At the r2SCAN level, the (100) surface of LaPtAlSi2 (space group I4mm) (10.9 Å film) shows a DOS near E_F (about ±0.2 eV) of 0.341 states/eV per atom.
According to r²SCAN0, a neutral Xe interstitial in CsGdZnTe3 (space group Cmcm) (36-atom cell) has a theoretical largest gap near E_F of 2.804 eV, a theoretical energy of the lowest unoccupied state relative to the highest occupied state of 2.804 eV, a net μ_spin per cell of 42 μ_B and a largest local spin magnetic moment μ_spin of 6.851 μ_B. In the lab, CsGdZnTe3 (Cmcm) shows an optical gap of 2.13 eV (at an unstated temperature, by optical absorption, on a single crystal).
At the r2SCAN level, the (100) facet of radium magnesium fluoride (Ra2MgF6) (space group I4/mmm, No. 139) (thickness t = 8.2 Å) shows a conduction band minimum below the vacuum level of 1.1 eV.
According to r2SCAN, neutral V_Cl in a sheet of AgBrCl (supercell of 36 atoms) has a DOS near E_F (about ±0.4 eV) of 0.749 states/eV per atom.